Simulation summary

With PBEsol, we obtain for rutile TiO₂ with 1 Ti replaced by Hf in a supercell of 8 formula units ((110) thin film strained to match RuO₂ in plane, space group P1, a ≤ b in the ideal rutile setting) (remark: not checked against measurements; for one orientation of the dopants) an a-axis lattice constant of 4.529 Å, a length of lattice vector b of 4.529 Å, a c of 3.094 Å, a volume per f.u. of 31.73 Å3 and a maximum deviation of the cell angles from 90° of 0.9 deg.
Calculations on cubic Rh₃YC [Pm3̄m] with r2SCAN yield a cell parameter a of 4.151 Å. When it is measured, a = 4.126 Å (powder).
Calculations on trigonal IrGe₄ [P3₁21] with r2SCAN yield a cell parameter a of 6.233 Å and a c of 7.805 Å. Measurements on it find a = 6.197, c = 7.765 Å (290 K, X-ray diffraction).
Calculations on wurtzite-type GaN with magnesium substituted on 16.7% and titanium on 16.7% of the cation sites (relaxed lattice parameters and positions (zero stress), one Ga₃₂Mg₈Ti₈N₄₈ SQS, no configurational averaging) with r2SCAN+rVV10 (remark: not checked against measurements) yield an a-axis lattice constant of 3.229 Å and a lattice parameter c of 5.176 Å.
With r2SCAN, we obtain for cubic (zinc blende) AlN with 8.33% cation substitution by Mg and 8.33% anion substitution by O (relaxed lattice parameters and positions (zero stress), one Al₄₄Mg₄N₄₄O₄ SQS, no configurational averaging) (remark: not checked against measurements) an a-axis lattice constant of 4.388 Å.
Calculations on fcc lanthanum metal [Fm3̄m] with RPBE (remark: the structure isn't fully relaxed; the lattice has imaginary phonons at 295 K in one or more functionals) yield a cell parameter a of 5.383 Å. Measurements on it find a = 5.3 Å (fcc).
With r2SCAN, we obtain for trigonal Al₂SrH₂ [P3̄m1] a cell parameter a of 4.521 Å and a c of 4.768 Å. In the lab, it shows a = 4.528, c = 4.721 Å.
Calculations on Yb-doped wurtzite GaN with Yb on 25% of cation sites (relaxed lattice parameters and positions (zero stress), one Ga₃₆Yb₁₂N₄₈ SQS, no configurational averaging) with HSE06 (remark: not checked against measurements) yield an a-axis lattice constant of 3.332 Å and a lattice parameter c of 5.259 Å.
Calculations on ferroelectric Pca21-phase ZrO₂ with uncompensated V_O (3.12% of O sites) ((001) epilayer, biaxial strain ε_∥ = +2%, cell contents Zr₃₂O₆₂) with LDA (remark: not checked against measurements) yield an a-axis lattice constant of 5.316 Å, a unit-cell dimension along the b axis of 5.118 Å and a lattice parameter c of 4.935 Å.
With r2SCAN+rVV10, we obtain for anatase TiO₂ co-doped with 1 Mg and 2 Ta on Ti sites per 16 formula units (lowest-energy config. found, stress = 0, SG P4̄m2, ideal anatase axes, a ≤ b) (remark: not checked against measurements) an a-axis lattice constant of 3.793 Å, a length of lattice vector b of 3.793 Å, a c of 9.627 Å and a volume per f.u. of 34.62 Å3.
With PBEsol, we obtain for La-doped wurtzite AlN with La on 33.3% of cation sites ((0001) film, -1% biaxial strain, one Al₃₂La₁₆N₄₈ SQS) (remark: not checked against measurements) an a-axis lattice constant of 3.343 Å and a lattice parameter c of 5.436 Å.
Calculations on Pca2₁ HfO₂ with 6.25% Ti on the cation sites ((111) film, +2% biaxial strain, one Hf₃₀Ti₂O₆₄ SQS) with r2SCAN (remark: not checked against measurements) yield an a-axis lattice constant of 5.311 Å, a unit-cell dimension along the b axis of 5.047 Å and a lattice parameter c of 5.073 Å.
Calculations on anatase TiO₂ co-doped with 1 Be and 2 Ta on Ti sites per 8 formula units (lowest-energy configuration found, zero stress, space group P1, axes of the ideal anatase cell with a ≤ b) with PBEsol (remark: not checked against measurements) yield an a-axis lattice constant of 3.774 Å, a length of lattice vector b of 3.809 Å, a c of 9.689 Å, a volume per f.u. of 34.82 Å3 and a maximum deviation of the cell angles from 90° of 1.0 deg.
With LDA, we obtain for wurtzite Al0.67Sc0.33N with Ti on 2.08% of the cation sites and C on 2.08% of the anion sites (stress-free, one quasi-random Al31Sc16TiCN47 cell) (remark: not checked against measurements) an a-axis lattice constant of 3.258 Å and a lattice parameter c of 4.897 Å.
With r2SCAN, we obtain for cubic Pd₃YS₄ [Pm3̄n] a cell parameter a of 6.672 Å. Experimentally, it has a = 6.635 Å (NaPt3O4 type, powder diffraction).
With r2SCAN+rVV10, we obtain for Sn-substituted anatase TiO₂ (1 Sn on Ti sites per 8 formula units) (pseudomorphic (001) layer, biaxial strain ε_∥ = -2%, P4̄2m, indexed on the ideal anatase cell with b ≥ a) (remark: not checked against measurements; its symmetry isn't settled) an a-axis lattice constant of 3.716 Å, a length of lattice vector b of 3.716 Å, a c of 9.999 Å and a volume per f.u. of 34.52 Å3.
With r2SCAN, we obtain for cubic zinc-blende AlN with 4.17% of the cations substituted by Mg and 4.17% by Si (relaxed lattice parameters and positions (zero stress), one Al₄₄Mg₂Si₂N₄₈ SQS, no configurational averaging) (remark: not checked against measurements) an a-axis lattice constant of 4.374 Å.
Calculations on cubic zinc-blende GaN with 25% of the cations substituted by Zn and 25% by Hf (relaxed lattice parameters and positions (zero stress), one Ga₂₄Zn₁₂Hf₁₂N₄₈ SQS, no configurational averaging) with r2SCAN+rVV10 (remark: not checked against measurements) yield an a-axis lattice constant of 4.622 Å.
With LDA, we obtain for anatase TiO2 with 4 Sc for Ti and 4 Ta for Ti in 8 formula units (lowest arrangement found, stress-free, space group P2/c, the ideal anatase cell's axes a ≤ b) (remark: not checked against measurements) an a-axis lattice constant of 3.890 Å, a length of lattice vector b of 3.890 Å, a c of 10.143 Å, a volume per f.u. of 38.37 Å3 and a maximum deviation of the cell angles from 90° of 0.5 deg.
With LDA, we obtain for rutile-structured TiO₂ ((100) film at -3% biaxial strain, space group Pnnm, the ideal rutile cell's axes) (remark: not checked against measurements) an a-axis lattice constant of 4.719 Å, a length of lattice vector b of 4.415 Å, a c of 2.832 Å and a volume per f.u. of 29.50 Å3.
Calculations on an (010)-oriented 180° domain boundary in polar orthorhombic Hf₀.₇₅₀Ti₀.₂₅₀O₂, space group Pca2_1 (tetragonal mode unchanged in sign across the wall, no offset between polar layers, one random occupation of a 216-site cell) with r2SCAN+rVV10 yield a cell length a (monodomain) of 5.648 Å, a lattice constant b (of a single domain) of 4.820 Å and a c-axis lattice constant of the single-domain state of 5.117 Å.
With r2SCAN+rVV10, we obtain for perovskite SrTiO3 with 1 La for Sr and 1 Al for Ti in 4 formula units (lowest arrangement found, (111) film at +2% biaxial strain, space group P1, pseudocubic axes a ≤ b ≤ c) (remark: not checked against measurements; for one orientation of the dopants) an a-axis lattice constant of 3.896 Å, a length of lattice vector b of 3.899 Å, a c of 3.912 Å, a volume per f.u. of 59.38 Å3, a mean octahedron–anion–octahedron bond angle of 170.2 deg and a maximum deviation of the cell angles from 90° of 1.3 deg.
Calculations on tetragonal Ni₂ScSi₂ [I4/mmm] with r2SCAN yield a cell parameter a of 3.7924 Å and a c of 9.5328 Å. Measurements on it find a = 3.806, c = 9.579 Å (tetragonal).
With r2SCAN, we obtain for the noncentrosymmetric orthorhombic Pca2₁ polymorph of HfO₂ ((111)-oriented film, +3% biaxial strain) (remark: not checked against measurements) an a-axis lattice constant of 5.326 Å, a unit-cell dimension along the b axis of 5.095 Å and a lattice parameter c of 5.105 Å.
Calculations on In-doped wurtzite GaN with In on 33.3% of cation sites ((0001) film, -1% biaxial strain, one Ga₃₂In₁₆N₄₈ SQS) with LDA (remark: not checked against measurements) yield an a-axis lattice constant of 3.235 Å and a lattice parameter c of 5.345 Å.
With r2SCAN+rVV10, we obtain for Pca2_1 ZrO₂:Ca with 3.12% Ca on the cation sublattice and 1.56% compensating plus 1.56% uncompensated V_O on the O sublattice (relaxed lattice parameters and positions (zero stress), one Zr₃₁CaO₆₂ SQS, no configurational averaging) (remark: not checked against measurements) an a-axis lattice constant of 5.269 Å, a unit-cell dimension along the b axis of 5.061 Å and a lattice parameter c of 5.097 Å.
With r2SCAN, we obtain for Cd-doped zinc-blende ZnO (41.7% of cations replaced) (relaxed lattice parameters and positions (zero stress), one Zn₂₈Cd₂₀O₄₈ SQS, no configurational averaging) (remark: not checked against measurements) an a-axis lattice constant of 4.758 Å.
With r2SCAN, we obtain for Gd-doped wurtzite GaN with Gd on 41.7% of cation sites (relaxed lattice parameters and positions (zero stress), one Ga₂₈Gd₂₀N₄₈ SQS, no configurational averaging) (remark: not checked against measurements) an a-axis lattice constant of 3.475 Å and a lattice parameter c of 5.418 Å.
With LDA, we obtain for Sn-alloyed BaTiO₃ perovskite with 7 Sn on the Ti sublattice per 8 formula units (one quasi-random cell, stress-free, space group Pm-3m, pseudocubic axes a ≤ b ≤ c) (remark: not checked against measurements) an a-axis lattice constant of 4.067 Å, a length of lattice vector b of 4.067 Å, a c of 4.067 Å, a volume per f.u. of 67.28 Å3 and a mean octahedron–anion–octahedron bond angle of 180.0 deg.
With PBEsol, we obtain for rock salt Al0.83Sc0.17N with In on 4.17% of the cation sites (stress-free, one quasi-random Al38Sc8In2N48 cell) (remark: not checked against measurements) an a-axis lattice constant of 4.163 Å.
Calculations on rutile TiO2 with 2 Ga for Ti and 1 O vacancy in 8 formula units (lowest arrangement found, (101) film clamped to the lattice of IrO2, space group P1, the ideal rutile cell's axes) with r2SCAN+rVV10 (remark: not checked against measurements; for one orientation of the dopants) yield an a-axis lattice constant of 4.620 Å, a length of lattice vector b of 4.475 Å, a c of 2.985 Å, a volume per f.u. of 30.84 Å3 and a maximum deviation of the cell angles from 90° of 1.7 deg.
With r2SCAN, we obtain for Zn/Ta co-doped rocksalt GaN with 8.33% Zn and 4.17% Ta on the cation sites (relaxed lattice parameters and positions (zero stress), one Ga₄₂Zn₄Ta₂N₄₈ SQS, no configurational averaging) (remark: not checked against measurements) an a-axis lattice constant of 4.245 Å.